Computed values

* ZrAsSe(0 0 1) (#129): r2SCAN work function Φ 4.53 eV
* Tl$_{16}$Hg$_{7}$TcTe$_{16}$ (#1): r2SCAN heat of formation -0.23 eV per atom
* Ti$_{15}$MoS$_{32}$ (#166): r²SCANh D$_{calc}$ 3.23 g/cm³, energy above the convex hull of competing phases 45 meV/atom
* ZnC$_{6}$O$_{3}$NH$_{14}$Cl (#2): r²SCAN+rVV10 calculated bandgap energy 5.28 eV
* Ba2Hf7O16 (R-3): HSE06 (on a learned potential's structures, which DFT didn't relax again where its forces were small, with any size correction from that potential's own relaxations, and in HSE06's lattice) O vacancy migration barrier along the lowest-energy path (HSE06) 1.99 eV
* copper cobalt sulfide (CuCo$_{2}$S$_{4}$) (#227), (1 0 0) slab: RPBE (remark: on (100), next to Co and S) DFT-RPBE H$_{2}$ dissociation barrier starting from the gas-phase molecule 0.763 eV, H$_{2}$ dissociation TS energy (RPBE) 0.76 eV, final-state energy E$_{FS}$ for H$_{2}$ dissociation (adjacent fragments, RPBE) 0.31 eV
* Hf$_{2}$Be$_{2}$In (#127): r2SCAN D$_{calc}$ 10.10 g/cm³, energy above the convex hull of competing phases -58 meV/atom, cohesive energy E$_{c}$ 4.84 eV per atom, N(E$_{F}$) 0.35 per eV per atom
* In$_{3}$AsO$_{7}$ (#20): HSE06 calculated bandgap energy 2.52 eV
* Ca$_{2}$Au$_{6}$Sn (#164): r2SCAN modulus of elasticity in shear 15 GPa, Young modulus 42 GPa
* SrNi3Ge2 (P63/mmc), (10-13) surface, no spin: r2SCAN specific surface energy 1.29 J/m²
* Cu$_{2}$HgGeTe$_{2}$Se$_{2}$ (#5): r²SCAN+rVV10 D$_{calc}$ 6.63 g/cm³, energy above the convex hull of competing phases 21 meV/atom, cohesive energy E$_{c}$ 3.12 eV per atom, N(E$_{F}$) 0.01 per eV per atom
* Cd$_{5}$TeSe$_{4}$ (#156): the study of doping limits (r²SCAN+rVV10, against HSE06's band edges) n-type doping limit below the conduction band minimum -0.65 eV, p-type dopability limit above the valence band edge -0.65 eV
* brezinaite (Cr3S4) (C2/m): r2SCAN volume 16.7 A^3/atom; vs measured: volume = 15.71 Å³/atom (diffraction)
* Sr12Al14O33 (I-4): the study of doping limits (r²SCAN, against HSE06's band edges) n-type doping limit below the conduction band minimum -0.38 eV, p-type dopability limit above the valence band edge 1.15 eV
* Sr6P3N (P21/c): r2SCAN D$_{calc}$ 3.59 g/cm³, energy above the convex hull of competing phases 38 meV/atom, cohesive energy E$_{c}$ 3.69 eV per atom
* DyReB$_{4}$(2 1 1) (#55): r2SCAN r²SCAN adsorption energy E$_{ads}$ of molecularly adsorbed CH$_{4}$ -0.33 eV
* CsCuO (Cmcm), neutral O vacancy: r2SCAN total magnetic moment change ΔM upon vacancy formation 0.00 Bohr magnetons
* monoclinic LiErO$_{2}$: r2SCAN D$_{calc}$ 6.87 g/cm³, energy above the convex hull of competing phases 13 meV/atom
* BeGeSb$_{2}$ (#122), interstitial F: the study of a defect (r²SCAN+rVV10, against HSE06's band edges) E$_{f}$(defect) at E$_{F}$ = (E$_{V}$ + E$_{C}$)/2 for the most favorable chemical potentials 3.13 eV, interstitial E$_{f}$ at E$_{F}$ = E$_{g}$/2 (elemental chemical potential) -2.16 eV
* rhombohedral bismuth(III) telluride (#166): HSE06 calculated smallest direct band-gap energy E$_{g}$,dir 0.87 eV; vs measured: smallest direct gap = 0.18 eV
* Ni$_{3}$Sn(0 0 1) (#59): RPBE RPBE adsorption energy of O 0.69 eV, OH adsorption energy using the revised PBE functional of Hammer, Hansen and Nørskov 0.48 eV, relative adsorption energy E$_{ad}$(O) − E$_{ad}$(OH) at the RPBE level 0.20 eV
* HfZrTc$_{2}$(3 1 1) (#225): r²SCAN+rVV10 specific surface energy 2.73 J/m²
* Ti6NbRh5 (Immm): r2SCAN volume 15.0 A^3/atom
* CaYBiSe4 (Pnma): r²SCAN+rVV10 heat of formation -1.59 eV per atom
* Zn8In7BP8S8 (P1), (-412) surface: r2SCAN specific surface energy 0.60 J/m²
* InHf$_{3}$N$_{2}$(10$\bar{1}$0) (#194): LDA specific surface energy 1.90 J/m²
* FeNi12Ge3 (Im-3m): r2SCAN maximum local magnetic moment 3.29 Bohr magnetons, magnetization 0.46 T, spin polarization ratio at the Fermi energy (absolute value) 61 %, energy change from FM to the most stable non-FM ordering 121 meV per magnetic atom
* hafnium tin telluride HfSnTe₄ (Cmc2₁): the study of doping limits (r²SCAN+rVV10, against HSE06's band edges) n-type doping limit below the conduction band minimum 0.19 eV, p-type dopability limit above the valence band edge -0.65 eV
* Sr$_{3}$Ta$_{4}$O$_{12}$F$_{2}$ (#166): an optimally tuned hybrid (PBE-based) optimally tuned α$_{SR}$ 24.5 %, spread of the Wannier function used for tuning 1.16 Å²
* monocalcium aluminate-II: r²SCAN+rVV10 K$_{0}$ 96 GPa
* AuScO$_{2}$ (#194): r²SCAN+rVV10 (remark: with spin-orbit coupling) energy above the convex hull of competing phases 43 meV/atom
* Mg3NF3 (Pm-3m), (310) surface: r2SCAN specific surface energy 1.25 J/m²